Simulation summary

DFT (PBEsol) predicts that tetragonal Co2ZrV2 intermetallic (I4/mmm) has a softest optical mode frequency at q = 0 (negative if unstable) of 130.2 cm⁻¹.

HSE06@PBE predicts that trigonal ordered Mg0.5Zn0.5Se (P3m1) has a theoretical min. direct gap of 2.802 eV.

PET-OMat-S+D3(BJ) (machine-learned potential) predicts that trigonal beryllium zinc selenide BeZnSe2 (P3m1) (+3% shear strain between [0001] and [11-20]) has a strain-induced change in total energy of 1.850 meV per atom and a shearing stress (τ) of 0.981 GPa.

HSE06@PBE gives tetragonal ordered Zn2Ge0.5Si0.5O4 (I-4) (+1.5% uniaxial strain along [001], other dimensions held) a theoretical min. direct gap of 4.274 eV.

DFT (PBEsol) predicts that trigonal GeSi2 (P3m1) (-3% uniaxial strain along [0001]) has a volume of 20.6 A^3/atom.

In the lab, unstrained SnO2 (P42/mnm) shows a volume of 11.91 Å³/atom (diffraction). rigid-ion Morse (force field) predicts that rutile SnO2 (P42/mnm) (+2.4% biaxial strain in the (001) plane) has a volume of 12.4 A^3/atom.

Buckingham (force field) gives alpha-PbO2-type titanium dioxide (-2% uniaxial strain along [010]) a strain-induced change in total energy of 2.964 meV per atom and a σ (uniaxial, tension positive) of -4.793 GPa.

PW91 predicts that orthorhombic W2CoNi intermetallic (Pmmm) (+0.75% biaxial strain in the (001) plane) has a D(E) averaged from about 0.2 eV below to about 0.2 eV above E_F of 0.742 states/eV per atom and a ⟨v_F⟩ of 3.708 10⁵ m/s.

PET-OMAD-S (machine-learned potential) gives In2AlGaO6 (Cm) (+1.6% biaxial strain in the (001) plane) a volume of 11.7 A^3/atom.

LDA (VWN) gives cubic VMnNiSn intermetallic (F-43m) (at 16 GPa) a net spin moment of 0.00 μB per atom.

Measurements on AlN (P63mc) find a band gap of 6.2 eV (2H, direct). GW (G0W0@PBE) gives aluminum nitride (AlN) a theoretical min. direct gap of 5.642 eV.

DFT-LDA gives ScInAl2N4 (I-4) an electron band mass of 0.34 m0.

optB86b-vdW gives orthorhombic FePtPdNi intermetallic (Pmmm) (+2% uniaxial strain along [001], other dimensions held) a net spin moment of 1.17 μB per atom.

HSE06@PBE gives orthorhombic ordered Ga0.5Al0.5BAs2 (Pmm2) a theoretical min. direct gap of 1.784 eV.

PET-OMat-S+D3(BJ) (machine-learned potential) gives hexagonal ordered W0.5Mo0.5Se2 (P-6m2) (-0.8% biaxial strain in the (0001) plane) a strain-induced change in total energy of 1.735 meV per atom and an average in-plane stress (tensile positive) of -1.773 GPa.

PBE+rVV10L predicts that rhombohedral ordered Sn0.5Ge0.5 (R-3m) (+1.5% uniaxial strain along [11-20]) has a D(E) averaged from about 0.2 eV below to about 0.2 eV above E_F of 0.064 states/eV per atom.

r2SCAN meta-GGA gives trigonal Ag3In intermetallic (P-3m1) (-2.4% biaxial strain in the (0001) plane) a unit-cell edge length a of 2.955 angstrom, a unit-cell edge length c of 9.712 angstrom, a ρ of 9.913 g/cm^3, a mean nearest-neighbour distance of 2.906 angstrom, a minimum first-shell distance around In of 2.955 angstrom and a maximum first-shell In–neighbour separation r_max of 3.046 angstrom.

DFT (PBE) gives tetragonal rubidium manganese telluride RbMnTe2 (I-4m2) (+3% biaxial strain in the (001) plane) a D(E) averaged from about 0.2 eV below to about 0.2 eV above E_F of 0.445 states/eV per atom, a ⟨v_F⟩ of 3.740 10⁵ m/s, a degree of spin polarisation around E_F of 99.89 % and a largest local spin magnetic moment μ_spin of 3.664 Bohr magnetons.

DFT (PBEsol) predicts that rhombohedral ScSbSe3 (R3m) (at 8 GPa) has a volume of 21.2 A^3/atom.

In experiments on GaAs (zincblende, F-43m), the bulk modulus is 74.8 GPa. PBE+D4 predicts that wurtzite GaAs (P63mc) has a compression modulus of 70 GPa.

r2SCAN meta-GGA gives trigonal Zr2Si4CGe5 (P3m1) a D(E) averaged from about 0.4 eV below to about 0.4 eV above E_F of 0.573 states/eV per atom.

rev-vdW-DF2 gives orthorhombic GeZnSSe (Amm2) a volume of 20.3 A^3/atom.

HSE06@PBE predicts that cubic perovskite YAlO3 (Pm-3m) (at 5 GPa) has a theoretical E_g of 4.70 eV.

In the lab, KScF4 (C2/m) shows a volume of 16.71 Å³/atom (293 K, diffraction). PET-MAD-S 1.6+D3(BJ) (machine-learned potential) predicts that tetragonal potassium tetrafluoroscandate (KScF4) (I-4m2) has a volume of 15.9 A^3/atom.

DFT-LDA gives cubic ordered Mg0.5Cd0.5Ga2O4 (F-43m) a formation energy from the elements of -2.34 eV/atom.

DFT (PBEsol) gives orthorhombic ordered SnS1.5Se0.5 (Imm2) (+2.4% uniaxial strain along [100], other dimensions held) (remark: doubtful) a directionally averaged hole effective mass (harmonic mean) of 0.756 m0.

DFT (PBEsol) predicts that tetragonal TiNbCu3 intermetallic (I4mm) has a net spin moment of 0.04 μB per atom.

r2SCAN meta-GGA gives hexagonal tungsten mononitride (WN) (P63mc) (at 8 GPa) (remark: doubtful: it includes the strain energy of another functional's geometry) a ΔH relative to the WC structure type of 93.67 meV per atom.

When unstrained Au (Fm-3m) is measured, the band gap is 0 eV (a metal, no gap). TPSS predicts that dhcp gold (+0.75% uniaxial strain along [0001]) has a theoretical E_g of 0.00 eV.

DFT (PBEsol) gives orthorhombic magnesium zirconium titanium oxide MgZrTiO5 (Amm2) a volume of 12.4 A^3/atom.

GW (G0W0@LDA) gives CaH2O2 (P-3m1) (-0.75% biaxial strain in the (0001) plane) a theoretical min. direct gap of 7.023 eV.

PET-MAD-S 1.6 (machine-learned potential) gives TiSi2O6 (C2) (-0.75% biaxial strain in the (001) plane) a softest optical mode frequency at q = 0 (negative if unstable) of 65.89 cm⁻¹.